{"compound": "CuInO2", "space_group": "P3m1", "method": "SevenNet-0 (machine-learned potential)", "volume [Å³/atom]": 14.2, "measured": "CuInO2 (R-3m): volume = 13.60 Å³/atom (diffraction)"}
{"compound": "CsReSe₄", "space_group": "I4₁/amd", "method": "MACE-MPA-0+D3(BJ) (machine-learned potential)", "volume [Å³/atom]": 34.7}